Calculated properties

crystal	symmetry	theory	V/N [Å³ per atom]	expt.
Ba2MgS3	Pnma	DFT-r2SCAN	28.0	-
EuAg8Hg15Ga8S32	P-4	DFT-r2SCAN	23.9	-
Au4InSb4P8F47	P1	HSE06+D3	16.8	-
Cs2BaO2	R-3m	r2SCAN+rVV10	27.3	-
Ag47BiS24	Amm2	r2SCANh	21.0	-
Pb5Hf4ZrO15	R-3	DFT-r2SCAN	17.4	-
V2W3Bi	I4/mmm	DFT-r2SCAN	18.0	-
Ta4CN3	P6_3/mmc	DFT-r2SCAN	10.8	-
ordered In0.5Al0.5P	Pna2_1	r2SCAN+rVV10	22.8	-
CsCuMo2O8	P-3	r2SCAN+U	17.3	-
Ba3V6O17(O2)	P1	DFT-r2SCAN	15.3	-
delafossite LaCuO2	-	DFT-r2SCAN	18.1	volume 18.10 Å³/atom (diffraction)
Ta10MoB4C9	P-3m1	DFT-r2SCAN	10.6	-
La2PbBi	I4_1/amd	r2SCAN+rVV10	34.9	-
ZnH4As2O8	Fdd2	DFT-r2SCAN	12.3	-
Th2Hf3	Cmcm	DFT-r2SCAN	26.7	-